* orthorhombic B2 Fe1 Ni1 (space group Amm2), +1.2% biaxial strain in the (001) plane: MACE-MPA-0 (machine-learned potential) mean atomic volume 7.9 Å³ per atom
* hexagonal Mg1 Sc7 (space group P-6m2), -1.2% biaxial strain in the (0001) plane: PET-OMat-S (machine-learned potential) mean atomic volume 24.1 Å³ per atom
* orthorhombic B1 Li1 S1 Te1 (space group Pmm2): GGA-PBEsol mean atomic volume 18.6 Å³ per atom
* rhombohedral Sc2 Se2 Te1 (space group R3m): PBE+D3(BJ) mean atomic volume 24.7 Å³ per atom
* Al2O3 (space group P3121): GGA-PBEsol mean atomic volume 12.2 Å³ per atom; vs experiment: Al2O3 (R-3c): volume 8.49 Å³/atom (diffraction)
* orthorhombic Co2 Ni1 Si6 (space group Fmmm): GGA-PBE mean atomic volume 12.9 Å³ per atom
* rhombohedral Ga3 N7 Sc3 Y1 (space group R3m): PET-OMAD-S (machine-learned potential) mean atomic volume 10.8 Å³ per atom
* tetragonal Ge1 Si1 W1 (space group I4mm), -0.75% biaxial strain in the (001) plane: GGA-PBEsol mean atomic volume 14.0 Å³ per atom
* tetragonal As1 Ga4 P1 Sb2 (space group I-4): PET-OMat-S (machine-learned potential) mean atomic volume 25.9 Å³ per atom
* trigonal Nb1 S2 Te2 W1 (space group P3m1): PBE+D3(BJ) mean atomic volume 21.3 Å³ per atom
* MgLa4P4O (space group P-43m): GGA-PBEsol mean atomic volume 23.8 Å³ per atom
* VO (space group R-3m), -0.5% uniaxial strain along [0001]: PBE+U mean atomic volume 10.5 Å³ per atom; vs experiment: unstrained VO (Fm-3m): volume 8.74 Å³/atom (diffraction)
* monoclinic Bi1 Ge2 Sb3 Te8 (space group Cm): PET-OMat-S (machine-learned potential) mean atomic volume 31.3 Å³ per atom
* trigonal As1 I1 Ni1 Pt1 (space group P3m1): GGA-PBE mean atomic volume 20.1 Å³ per atom
* 15R-SiC (space group R3m), +0.5% biaxial strain in the (0001) plane: GFN1-xTB (tight binding) mean atomic volume 11.4 Å³ per atom; vs experiment: unstrained SiC (P3m1): volume 10.35 Å³/atom (diffraction)
* tetragonal Ag1 Cu2 Ni1 (space group I-4m2), -2.4% uniaxial strain along [110]: PET-MAD-S 1.6 (machine-learned potential) mean atomic volume 12.6 Å³ per atom
* anatase-type SnO₂ (space group I4₁/amd), +3% uniaxial strain along [001]: rigid-ion Morse (force field) mean atomic volume 13.4 Å³ per atom; vs experiment: unstrained SnO2 (P42/mnm): volume 11.92 Å³/atom (diffraction)
* VSn3S8 (space group P2/m): PBE+D3(BJ) mean atomic volume 21.1 Å³ per atom
* orthorhombic Al3 As2 Ga1 P1 Sb1 (space group Amm2), +3.6% biaxial strain in the (001) plane: SevenNet-0+D3(BJ) (machine-learned potential) mean atomic volume 23.9 Å³ per atom
* trigonal In1 N2 Sc1 (space group P3m1): GGA-PBE mean atomic volume 15.3 Å³ per atom
* monoclinic In1 Ni2 Sb1 (space group P2₁), at 8 GPa: MACE-MPA-0 (machine-learned potential) mean atomic volume 15.6 Å³ per atom
* h-BN: r²SCAN+rVV10 mean atomic volume 8.8 Å³ per atom; vs experiment: volume 9.04 Å³/atom (diffraction)
* Cd1 Te1, -0.5% uniaxial strain along [111]: PET-OMAD-S+D3(BJ) (machine-learned potential) mean atomic volume 32.9 Å³ per atom; vs experiment: unstrained Cd1 Te1 (F-43m): volume 34.01 Å³/atom (diffraction)
* 1T-HfSe₂ (space group P-3m1): PBE+D3(BJ) mean atomic volume 24.2 Å³ per atom